DFT results

According to DFT-r2SCAN, a neutral Sn vacancy defect (v_Sn) (site 1 of 2) in monoclinic SrCaSn₂Te₄ (P2/m) (32-atom supercell) has a mean radial displacement of the defect's first coordination shell (positive outward) of 0.106 angstrom and a largest displacement of a host atom of 0.136 angstrom.
At the DFT-HSE06 level, monoclinic CaO₂ (C2/c) shows a computed largest gap near EF of 5.303 eV and a computed energy gap between occupied and unoccupied states of 5.303 eV.
According to DFT-r2SCAN, Ag substituting for Al (site 3 of 4) in NbMoCoAl9 (P312) (1 in 27) has a lattice parameter along the a axis of 4.894 angstrom, a lattice parameter c of 8.721 angstrom, a mean distance between the dopant and its 12 nearest neighbours of 2.816 angstrom and a per-atom volume change ΔV/V0 of 0.483 %.
At the DFT-HSE06 level, the (101̄0) facet of hexagonal Ru₄Pt (P6₃/mmc) (9.4 Å thick) (remark: doubtful: it includes the strain energy of another functional's geometry) shows a surface energy per unit area of 2.93 J m-2.
In the lab, BaCeN2 (P63/mmc) shows a = 3.651, c = 12.66 Å (X-ray and neutron powder diffraction). According to DFT-PBEsol, hexagonal BaCeN₂ (P6₃/mmc) has a lattice parameter along the a axis of 3.642 angstrom and a lattice parameter c of 12.48 angstrom.
At the DFT-HSE06 level, hexagonal NbCoP (P6̄2m) shows a near-Fermi-level density of states (DOS, window half-width ≈ 0.2 eV) of 0.477 states/eV per atom.
At the r2SCAN+D3(BJ) level, TaPtSe3Te (Cm) shows a V/N of 23.5 A^3/atom.
According to N12, the (100) facet of monoclinic Co₂Ni₈Zn (C2/m) (18.2 Å thick) has a total magnetic moment per atom of 0.64 μ_B/atom.